1. Ni5 Si1 Ti1 [P4/mmm], Ag substituting for Ni (12-fold site), 1 out of 20: HSE substitution energy E_sub 2.0 eV
2. Fe4 Ni5 Pd1 (110) [Pmmm], 4.1-Å-thick slab: HSE03 magnetic moment per atom 1.7 μB/atom
3. Mo1 Te8 Ti2 Zr1, neutral Ti monovacancy in a sheet, 24-atom supercell: PBEsol+DMFT (remark: not the ground state) maximum dynamically screened moment of a d shell in the paramagnetic state 0.835 μB, largest unscreened (instantaneous) d-shell local moment 2.021 μB
4. Nb7V [I4/mmm], neutral Nb vacancy (next to 13 Nb and 1 V), 32-atom cell: r²SCAN maximum atomic displacement in the host lattice 0.065 Å
5. SrLaPd2As2 [P-3m1], (11-20) surface, 4.3 Å film: mTASK near-Fermi-level density of states (DOS, window half-width ≈ 0.2 eV) 0.925 states/eV per atom
6. N2 Ta1 Y1 (10-10) [R-3m], 5.6-Å-thick slab: r2SCAN+SOC near-Fermi-level density of states (DOS, window half-width ≈ 0.2 eV) 0.401 states/eV per atom
7. Cl4 H1 Na5 (100) [I4/mmm], 3.9-Å-thick slab: r²SCAN CBM depth below vacuum 1.4 eV
8. La3Ag2Al4, (001) film, about 8 Å thick (on the ordered crystal's own axes), with Mg for the outermost Al: HSE12s near-Fermi-level density of states (DOS, window half-width ≈ 0.2 eV) 0.774 states/eV per atom
9. Ca1 Fe1 Ir1 P2 [I-4m2]: r²SCAN heat of formation -0.8 eV atom⁻¹
10. Ge1 Hg1 K2 Se4 [I-42m], I substituting for Se, 1 out of 16: GGA-PBEsol substitution energy E_sub 0.3 eV
11. Hf2 N4 Nb1 Zr1 (100) [I-4m2], 6.7-Å-thick slab: HSE (remark: doubtful: it includes the strain energy of another functional's geometry) γ_surf 1.5 J m⁻²
12. Ag1 Au1 Cs2 F6 [I4/mmm]: GGA-PBEsol mean atomic volume 19 Å³/atom
13. Hf2 Se8 Sn1 V1 [P2/m], two-dimensional crystal, 1 layer thick: r2SCAN+D3(BJ) (remark: not the ground state; doubtful) largest local magnetic moment (spin contribution) 1.286 μB
14. Mo1 S4 W1 [Cm], two-dimensional crystal, 1 layer thick: HSE06+D3 computed bandgap 2.3 eV [measured: Mo1 S4 W1 (alloy, P63/mmc): optical gap 1.87 eV (1 layer, reflectance contrast at room temperature)]
15. Cd1 Mg2 Se3 [Cc]: optB86b-vdW computed maximum gap around the Fermi energy 1.832 eV, computed HOMO-LUMO gap 1.832 eV
16. In1 Nb2 Ru3 (110) [P4/mmm], 9.0-Å-thick slab: GGA-PBEsol γ_surf 1.9 J m⁻²